1. tetragonal Co₂YSi₂ (I4/mmm), fixed CaCo₂Si₂ cell: PET-OMat-S (machine-learned potential) lowest optical phonon at the zone centre (negative if imaginary) 163.6 cm⁻¹
2. cubic SnZnRhRu (F-43m): SOGGA11 lowest optical phonon at the zone centre (negative if imaginary) 152.8 cm⁻¹
3. monoclinic PbSn₄GeSi₂ (Cm): MACE-MPA-0 (machine-learned potential) bulk modulus 44 GPa
4. trigonal Zr₂ScN₃ (P-3m1): r2SCAN meta-GGA density 6.305 g/cm³, mean distance to the nearest neighbour 2.276 Å, lattice constant a 3.222 Å, lattice constant c 7.895 Å, mean distance from the Zr site to its 6 nearest neighbours 2.283 Å
5. cubic Zn₃BeS₄ (P-43m): GLLB-SC calculated band gap 4.6 eV
6. Ru5IrNi3 (P31m): r2SCAN meta-GGA lowest optical phonon at the zone centre (negative if imaginary) 110.8 cm⁻¹
7. rhombohedral Al₃InPSb₃ (R3m): HSE06 hybrid DFT lattice constant a 4.317 Å, lattice constant c 42.17 Å, density 4.333 g/cm³, mean distance to the nearest neighbour 2.577 Å, shortest distance from P to its first shell of neighbours 2.365 Å, longest distance from P to its first shell of neighbours 2.615 Å
8. orthorhombic TiGeSi (Fdd2): vdW-DF-C09 density of states within about 0.2 eV of the Fermi level 0.364 states/eV per atom
9. tetragonal ZnCaLi₂Sb₂ (P-4m2): r2SCAN meta-GGA density 3.899 g/cm³, mean distance to the nearest neighbour 2.895 Å, lattice constant a 4.758 Å, lattice constant c 6.827 Å, mean distance from the Ca site to its 4 nearest neighbours 3.044 Å
10. cubic RhAgRb₂F₆ (Fm-3m): r2SCAN meta-GGA formation energy -2.3 eV per atom
11. scheelite-type CaMoO4 (I41/a): PET-MAD-S 1.6 (machine-learned potential) volume 13 Å³ per atom; vs lab value: volume 12.98 Å³/atom (diffraction)
12. B-type Sc2O3 (C2/m), -0.75% uniaxial strain along [001]: DFT (PBEsol) energy relative to the unstrained cell 0.589 meV/atom, uniaxial stress, positive in tension -2.357 GPa
13. epsilon-FeSi-type nickel monosilicide, uniaxial [111] strain of -1.2%: HSE06 hybrid DFT calculated band gap 0.0 eV; vs lab value: unstrained NiSi (Pnma): band gap 0 eV (a metal, no gap)
14. cubic Al₆CuRh (Fm-3m): LDA (VWN) (remark: doubtful) density of states within about 0.2 eV of the Fermi level 0.383 states/eV per atom
15. tetragonal Bi₂O₂Te (bismuth oxytelluride) (I4/mmm): PET-OMAD-S (machine-learned potential) highest zone-centre vibration of the computed cell 473.7 cm⁻¹
16. rhombohedral AgLuSSe (R-3m), +3% (11-20) biaxial strain, out-of-plane dimension fixed: DFT (PBEsol) lowest optical phonon at the zone centre (negative if imaginary) 36.01 cm⁻¹
17. trigonal Na₃F₂Cl (P-3m1): WC calculated smallest direct gap 3.837 eV
18. orthorhombic Zn₂CdS₂Se (C222), +1.5% (001) biaxial strain, out-of-plane dimension fixed: HSE06 hybrid DFT lowest optical phonon at the zone centre (negative if imaginary) 36.39 cm⁻¹
19. tetragonal HgK₂Te₂ (I4/mmm): evGW0@r²SCAN onset of strong absorption (10 per μm) 4.671 eV, reflectance at 589 nm 10.72 %, refractive index at 589 nm 1.973, extinction coefficient at 589 nm 0.000, refractive index at 193 nm 1.388, extinction coefficient at 193 nm 1.421
20. hexagonal PtTiGe (P-6m2): DFT (PBEsol) bulk modulus 186 GPa
21. cubic GaZnMg (F-43m): DFT (PBEsol) (remark: without LO-TO splitting) highest zone-center phonon 238 cm⁻¹
22. tetragonal CdMg₃Au₂Pd₆ (I4mm): r²SCAN+rVV10 volume 16 Å³ per atom
23. orthorhombic Bi₂NbTaO₁₀ (Amm2): DFT-LDA formation energy -1.9 eV per atom
24. tetragonal AgNaS (P4/nmm): PET-OMAD-S (machine-learned potential) bulk modulus 46 GPa